First-principles data

Experiment gives TiAl (P4/mmm) a formation enthalpy of -72.7 kJ/mol. gamma-titanium monoaluminide was studied in PET-MAD-S 1.6 (machine-learned potential), where its enthalpy of formation equals -0.5 eV per atom.
Ba2ScTaS6 in R-3 was studied in GGA-PBEsol (remark: doubtful: it includes the strain energy of another functional's geometry), where its enthalpy of formation equals -1.7 eV per atom.